crystal	space group	case	theory	result	experimental value
kesterite CZTSe	#82	-	PET-OMAD-S (machine-learned potential)	mean atomic volume 22.6 Å^3/atom	Cu2ZnSnSe4 (I-42m): volume = 22.93 Å³/atom (diffraction)
Ti₂VHfN₄	#47	-	HSE	calculated electronic band gap 0.00 eV	-
Ga3AlAs3Sb	R3m	-	DFT-LDA	mean atomic volume 23.6 Å^3/atom	-
LaNiMnGe2	F222	-	HSE	net magnetization 0.89 μB/atom	-
Ba2CoAgC	P4/mmm	-	HSE	elastic stiffness c33 217.0 GPa; elastic stiffness c44 8.36 GPa; Hill-averaged Poisson ratio 0.313; vL (polycrystal) 3.677 km s⁻¹; shear sound speed (polycrystalline) 1.917 km s⁻¹; ΘD (elastic) 218.4 K	-
ScLuTe3	Cmc21	-	rVV10	reciprocal of the direction-averaged inverse hole effective mass 0.363 m₀	-
NiVSi	#74	-	GGA-PBEsol	mean atomic volume 11.5 Å^3/atom	-
InBa₂O₃Br	#129	-2% biaxial strain in the (001) plane	GW (G0W0@HSE06)	calculated electronic band gap 3.75 eV	-